MACE-MPA-0 (machine-learned potential) gives germanium dioxide in I4₁/amd an atomic volume of 10.8 Å^3/atom. In the lab, GeO2 (P42/mnm) shows a volume of 9.21 Å³/atom (diffraction).
DFT (LDA) gives Li₂MgIn in Fm3̄m an atomic volume of 17.2 Å^3/atom.
Stillinger-Weber (force field) gives ZnCd3SSe2Te in Cm (+1% uniaxial strain along [010]) an atomic volume of 27.1 Å^3/atom.
DFT-r2SCAN gives SnZrCl₆ in R3̄ an atomic volume of 28.0 Å^3/atom.
PET-OMAD-S (machine-learned potential) predicts that half-Heusler TiIrAs in F-43m (at 2 GPa) has an atomic volume of 16.7 Å^3/atom.
BEEF-vdW predicts that Ca2PbSb2 in Immm has an atomic volume of 31.6 Å^3/atom.
DFT-r2SCAN predicts that In4P3Sb in Amm2 (+1.5% biaxial strain in the (100) plane) has an atomic volume of 28.6 Å^3/atom.
MACE-MPA-0 (machine-learned potential) predicts that thortveitite-type Sc2Ge2O7 in C2/m (-1.5% biaxial strain in the (100) plane) has an atomic volume of 12.7 Å^3/atom.
DFT-r2SCAN predicts that PbZrP₂O₈ in P3̄m1 has an atomic volume of 14.3 Å^3/atom.
DFT-PBEsol gives LaLuCN₂O₂ in P3m1 an atomic volume of 14.6 Å^3/atom.
DFT-PBEsol gives yttrium orthoaluminate in Pnma (uniaxial strain ∥ [100]: +2.4%) an atomic volume of 10.2 Å^3/atom. When unstrained YAlO3 (P63/mmc) is measured, the volume is 12.34 Å³/atom (diffraction).
PET-MAD-S 1.6 (machine-learned potential) predicts that Al₄N₃P in P4̄3m (under biaxial strain of +0.75% in the (001) plane) has an atomic volume of 12.7 Å^3/atom.
PET-OMat-S (machine-learned potential) gives ZrS in P4/nmm (+1.6% biaxial strain in the (110) plane) an atomic volume of 18.6 Å^3/atom. When unstrained ZrS (P4/nmm) is measured, the volume is 19.88 Å³/atom (diffraction).
DFT-HSE06 predicts that Ca3Ga3Ge2SbO14 in P321 has an atomic volume of 12.8 Å^3/atom.
OFR2 gives Ta₂AuAl in P4/mmm an atomic volume of 16.6 Å^3/atom.
DFT-r2SCAN gives PbTe₂ in I4/mcm an atomic volume of 33.8 Å^3/atom.
r2SCAN+SOC gives Hg5ZnS2Te4 in P3m1 an atomic volume of 30.8 Å^3/atom.
DFT (LDA) gives Ga3P2Sb in I-4m2 an atomic volume of 22.4 Å^3/atom.
DFT-r2SCAN gives Y₃AlN in Pm3̄m (under biaxial strain of -0.8% in the (111) plane) an atomic volume of 21.4 Å^3/atom.
HSEsol predicts that Y₂SnS in R3̄m has an atomic volume of 24.0 Å^3/atom.
PET-OMat-S (machine-learned potential) predicts that InGa2BSb3P in Cm (+1% biaxial strain in the (010) plane) has an atomic volume of 26.4 Å^3/atom.
DFT-r2SCAN predicts that SmBi₂O₄Br in P4/mmm has an atomic volume of 17.8 Å^3/atom. As measured, it has a volume of 17.56 Å³/atom (diffraction).
CHGNet 0.3.0 (machine-learned potential) predicts that Hf3SiO8 in I-42m has an atomic volume of 10.7 Å^3/atom.
BLYP+D3 predicts that MgO in P42/mnm (-1% uniaxial strain along [110]) has an atomic volume of 12.9 Å^3/atom. In the lab, unstrained MgO (Fm-3m) shows a volume of 9.28 Å³/atom (77 K, diffraction).